DFT results

Formula; Symmetry; Functional; Remark; Formation energy from the elements [eV atom⁻¹]; experimental value
L11 PtCo; -; r2SCAN meta-GGA; doubtful: it includes the strain energy of another functional's geometry; -0.07; PtCo (P4/mmm): formation enthalpy -25 kJ/mol (thermochemical compilation)
Cs₂GeF₆; Fm3̄m, #225; DFT (PBEsol); -; -2.81; -
ordered Sr₀.₅Ca₀.₅NbO₃; P4/mmm, #123; LAK; doubtful: it includes the strain energy of another functional's geometry; -3.09; -
GaIn₅SbAs₅; P3m1, #156; optB88-vdW; -; -0.20; -
ordered ScIn₀.₅Ga₀.₅O₃; P3̄m1, #164; SevenNet-0 (machine-learned potential); -; -2.51; -
Mn₂GeB; Pmn2₁, #31; DFT-LDA; doubtful: it includes the strain energy of another functional's geometry; -0.02; -
C₃Si₅; P3m1, #156; PET-OMAD-S (machine-learned potential); -; 0.44; -
Ga₂InN₃; P3m1, #156; DFT (PBEsol); -; -0.35; -
CrVC; P2₁2₁2, #18; DFT (PBE); -; -0.31; -
Li4AgCuAs2; R3m; PET-MAD-S 1.6 (machine-learned potential); -; -0.52; -
Pb₂SbI; P3m1, #156; r2SCAN meta-GGA; -; -0.35; -
Al₄Rh₆YLa; P6/mmm, #191; rev-vdW-DF2; -; -0.87; -
Ag₂RbSbTe₄; I4̄2m, #121; PET-OMAD-S (machine-learned potential); -; -0.15; -
Ti2P2As3Br3; Cm; PBE+D3(BJ); -; -0.48; -
VPb₂InO₆; Amm2, #38; DFT (PBEsol); doubtful: it includes the strain energy of another functional's geometry; -1.71; -
Co₃Cr₃Ge₂; P6̄m2, #187; MACE-MPA-0 (machine-learned potential); -; -0.01; -
ordered In₀.₅Ga₀.₅Sb; P3m1, #156; PET-OMat-S+D3(BJ) (machine-learned potential); -; -0.03; -
Hg₄Ni; Im3̄m, #229; PET-OMat-S (machine-learned potential); -; 0.03; formation enthalpy -2.4 kcal/mol
B₁₂PbGe; P4/mmm, #123; DFT (PBEsol); doubtful: it includes the strain energy of another functional's geometry; 0.24; -
Ga₂Sc₂YN₅; R3m, #160; DFT (PBE); doubtful: it includes the strain energy of another functional's geometry; -1.26; -
Zr₃SiO₈; Amm2, #38; DFT (PBEsol); -; -3.17; -
LiPd₄PBi₂; P4/mmm, #123; MACE-MPA-0 (machine-learned potential); -; -0.26; -
NbVSiN; R3m, #160; r2SCAN meta-GGA; -; -0.70; -
Al₂ScYN₄; Fmmm, #69; SevenNet-0 (machine-learned potential); -; -1.35; -
AlSc₂LaO₆; Pmn2₁, #31; MACE-MPA-0 (machine-learned potential); -; -3.35; -
β-SiC; -; PBE+D3(BJ); doubtful: it includes the strain energy of another functional's geometry; -0.30; formation enthalpy -62.7 kJ/mol (3C, 298 K)
Ti₅Si₃; I4/mcm, #140; PET-OMat-S (machine-learned potential); -; -0.73; Ti5Si3 (P63/mcm): formation enthalpy -138 kcal/mol (298 K)
Zr₂Hf₂C₃P; R3̄m, #166; optB88-vdW; -; -1.14; -
TiNbO4; I-4m2; RPBE; doubtful: it includes the strain energy of another functional's geometry; -2.60; -
Ta₃KO₈; Pmmn, #59; DFT (PBEsol); -; -2.82; -
tetragonal WO₃; P4/ncc, #130; DFT (PBEsol); -; -2.21; WO3 (P21/c): formation enthalpy -201.45 kcal/mol (298 K, yellow form)
ordered SrTi₀.₅Hf₀.₅O₃; P4/mmm, #123; DFT (PBEsol); -; -3.36; -